DFT results

compound, symmetry, system, theory, remark, result, measured
"polar ZrO2 (Pca2_1, No. 29) with 12.5% overall cation-site Y occupancy built up by successively filling adjacent cation layers parallel to the bc plane and 3.12% of the O positions left empty to compensate", -, unstrained Zr28Y4O62 supercell, PBEsol, the polar phase is strongly distorted, a-axis lattice parameter 5.241 Å; cell parameter b 5.103 Å; lattice constant c 5.107 Å, -
"HfO2 (polar orthorhombic, Pca2_1) co-doped with La on 3.12% and Sc on 3.12% of cation sites, with charge-compensating vacancies on 1.56% of the O sublattice", -, "cell and ions relaxed to zero stress, single Hf30LaScO63 SQS cell", LDA, not checked against measurements, a-axis lattice parameter 5.191 Å; cell parameter b 4.983 Å; lattice constant c 5.020 Å, -
rutile TiO2 codoped with 1 Sc_Ti and 1 F_O per 16 f.u., -, "lowest-energy config. found, stress = 0, SG Cm, ideal rutile axes, a ≤ b", LDA, not checked against measurements, cell length a 4.566 Å; unit-cell edge length b 4.566 Å; lattice parameter c 2.935 Å; volume per formula unit 30.60 Å3; largest cell-angle deviation Δθ_max from 90° 0.2 °, -
SrTiO3 (perovskite), -, "pseudomorphic (110) layer, equibiaxial strain -0.5%, crystal symmetry P1, pseudocubic axis convention a ≤ b", PBEsol, not checked against measurements; its symmetry isn't settled, cell length a 3.890 Å; unit-cell edge length b 3.892 Å; lattice parameter c 3.873 Å; volume per formula unit 58.64 Å3; average M–X–M angle between connected octahedra 170.5 °; largest cell-angle deviation Δθ_max from 90° 0.5 °, -
polar orthorhombic (Pca21) ZrO2 with uncompensated vacancies on 1.56% of the O sites, -, "(111) film at -2% biaxial strain, Zr32O63 cell", r2SCAN, not checked against measurements, a-axis lattice parameter 5.233 Å; cell parameter b 5.038 Å; lattice constant c 5.059 Å, -
polar o-HfO2 with 9.38% of the cations replaced by Cd and 4.69% of the O sites left vacant as compensation, -, "cell and ions relaxed to zero stress, single Hf29Cd3O61 SQS cell", LDA, not checked against measurements, a-axis lattice parameter 5.160 Å; cell parameter b 4.999 Å; lattice constant c 5.033 Å, -
"wurtzite GaN with substitutional Mg on 6.25% of cations, charge-compensated by N vacancies on 2.08% of the N sublattice", -, "cell and ions relaxed to zero stress, single Ga45Mg3N47 SQS cell", r2SCAN+rVV10, not checked against measurements, a-axis lattice parameter 3.196 Å; lattice constant c 5.187 Å, -
wurtzite GaN containing 16.7 at.% boron relative to total cations, -, "film orientation (0001), +1% biaxial strain, Ga40B8N48 simulation cell, one quasi-random structure", PBEsol, not checked against measurements, a-axis lattice parameter 3.105 Å; lattice constant c 5.002 Å, -
sphalerite-structure Al0.83Sc0.17N:Ga (50 at.% of cations), -, "cell and ions relaxed to zero stress, single Ga24Al16Sc8N48 SQS cell", r2SCAN, -, a-axis lattice parameter 4.518 Å, -
Hf-doped zinc-blende AlN (6.25% of cation sites) with 2.08% compensating cation vacancies, -, "cell and ions relaxed to zero stress, single Al44Hf3N48 SQS cell", r2SCAN, not checked against measurements, a-axis lattice parameter 4.410 Å, -
polar orthorhombic (Pca21) Hf0.5Zr0.5O2 with Cr on 18.8% of the cation sites and compensating vacancies on 4.69% of the O sites, -, "stress-free, one quasi-random Hf13Zr13Cr6O61 cell", PBEsol, not checked against measurements, a-axis lattice parameter 5.176 Å; cell parameter b 5.019 Å; lattice constant c 5.039 Å, -
polar orthorhombic (Pca21) ZrO2 with Gd on 3.12% of the cation sites and Nb on 3.12% of the cation sites, -, "stress-free, one quasi-random Zr30GdNbO64 cell", HSE06, not checked against measurements, a-axis lattice parameter 5.277 Å; cell parameter b 5.064 Å; lattice constant c 5.091 Å, -
wurtzite AlN with Be on 2.08% of the cation sites and O on 2.08% of the anion sites, -, "stress-free, one quasi-random Al47BeN47O cell", r2SCAN, not checked against measurements, a-axis lattice parameter 3.104 Å; lattice constant c 4.968 Å, -
sphalerite-structure GaN:In (33.3 at.% of cations), -, "cell and ions relaxed to zero stress, single Ga32In16N48 SQS cell", r2SCAN+rVV10, not checked against measurements, a-axis lattice parameter 4.651 Å, -
"Zn/Hf co-doped zinc-blende AlN (4.17% Zn and 4.17% Hf, as fractions of cation sites)", -, "cell and ions relaxed to zero stress, single Al44Zn2Hf2N48 SQS cell", r2SCAN, not checked against measurements, a-axis lattice parameter 4.404 Å, -
"(Mg, Zr)-codoped w-AlN with Mg on 16.7% and Zr on 16.7% of cation sites", -, "film orientation (0001), +1% biaxial strain, Al32Mg8Zr8N48 simulation cell, one quasi-random structure", r2SCAN+rVV10, not checked against measurements, a-axis lattice parameter 3.275 Å; lattice constant c 4.984 Å, -
zinc-blende GaAs, F-43m, -, r2SCAN, -, a-axis length 5.672 Å, a = 5.64 Å (298 K)
L12 ScRh3, -, -, r2SCAN, -, a-axis length 3.8966 Å, a = 3.898 Å (diffraction)
"HfO2 (polar orthorhombic, Pca2_1) co-doped with Al on 12.5% and Si on 6.25% of cation sites, with charge-compensating vacancies on 3.12% of the O sublattice", -, "cell and ions relaxed to zero stress, single Hf26Al4Si2O62 SQS cell", r2SCAN, not checked against measurements, a-axis lattice parameter 5.252 Å; cell parameter b 4.988 Å; lattice constant c 5.020 Å, -
defective SrTiO3 in the perovskite structure with 1 O vacancy and 2 Ti-site Sc per 8 f.u., -, "lowest-energy config. found, stress = 0, SG P1, pseudocubic a ≤ b ≤ c", PBEsol, not checked against measurements, cell length a 3.920 Å; unit-cell edge length b 3.934 Å; lattice parameter c 3.954 Å; volume per formula unit 60.98 Å3; average M–X–M angle between connected octahedra 167.0 °; largest cell-angle deviation Δθ_max from 90° 0.1 °, -
Mg2Ni3Si Laves phase, -, -, RPBE, -, a-axis length 5.0534 Å; lattice parameter c 11.1571 Å, "a = 5.004, c = 11.089 Å"
wurtzite Al0.67Sc0.33N with Ti on 8.33% of the cation sites and C on 8.33% of the anion sites, -, "cell and ions relaxed to zero stress, single Al28Sc16Ti4C4N44 SQS cell", LDA, not checked against measurements, a-axis lattice parameter 3.296 Å; lattice constant c 4.825 Å, -
"Be/Hf co-doped zinc-blende AlN (4.17% Be and 4.17% Hf, as fractions of cation sites)", -, "cell and ions relaxed to zero stress, single Al44Be2Hf2N48 SQS cell", r2SCAN, not checked against measurements, a-axis lattice parameter 4.382 Å, -
"180° domain wall parallel to (10-10) in Zn0.917Be0.083O (wurtzite, P6_3mc)", -, "IDB* zigzag inversion boundary, a single random decoration of 216 lattice sites", r2SCAN+rVV10, -, a-axis lattice parameter (single domain) 3.175 Å; unit-cell parameter c in the single-domain state 5.132 Å, -
layered hexagonal (held flat) GaN with Sc on 16.7% of the cation sites, -, "clamped to the wurtzite phase's (0001) plane at -2% biaxial strain, one quasi-random Ga40Sc8N48 cell", r2SCAN, not checked against measurements, a-axis lattice parameter 3.177 Å; lattice constant c 5.443 Å, -
polar orthorhombic (Pca21) HfO2 with Sr on 3.12% of the cation sites and compensating vacancies on 1.56% of the O sites, -, "(001) film at 0% biaxial strain, one quasi-random Hf31SrO63 cell", LDA, not checked against measurements, a-axis lattice parameter 5.193 Å; cell parameter b 4.982 Å; lattice constant c 5.020 Å, -
RP Sr4Ti3O10, -, "(001) film clamped to the lattice of SrRuO3, space group Cmce, the ideal Ruddlesden-Popper cell's axes a ≤ b", LDA, not checked against measurements; its symmetry isn't settled, cell length a 3.864 Å; unit-cell edge length b 3.864 Å; lattice parameter c 27.695 Å; volume per formula unit 206.77 Å3; average M–X–M angle between connected octahedra 176.5 °, -
polar o-ZrO2 with 3.12% of the cations replaced by Sr and 1.56% of the O sites left vacant as compensation, -, "film orientation (001), -2% biaxial strain, Zr31SrO63 simulation cell, one quasi-random structure", r2SCAN+rVV10, not checked against measurements, a-axis lattice parameter 5.176 Å; cell parameter b 4.965 Å; lattice constant c 5.176 Å, -
CsHg2, Imma, lattice parameters a < b < c, r2SCAN, -, a-axis length 5.605 Å; cell parameter along the b axis 8.759 Å; lattice parameter c 9.383 Å, -
rs-Al0.67Sc0.33N with 4.17 cation% Lu, -, "cell and ions relaxed to zero stress, single Al30Sc16Lu2N48 SQS cell", PBEsol, not checked against measurements, a-axis lattice parameter 4.245 Å, -
anatase TiO2 with 4 Si for Ti in 8 formula units, -, "one quasi-random cell, stress-free, space group P2221, the ideal anatase cell's axes a ≤ b", r2SCAN+rVV10, not checked against measurements, cell length a 3.625 Å; unit-cell edge length b 3.625 Å; lattice parameter c 9.054 Å; volume per formula unit 29.74 Å3; largest cell-angle deviation Δθ_max from 90° 0.1 °, -
InP, F-43m, under a constant hydrostatic pressure of 4 GPa, r2SCAN, -, a-axis length 5.804 Å, "InP (zincblende, F-43m) at ambient pressure: a = 5.869 Å (table headed low temperature)"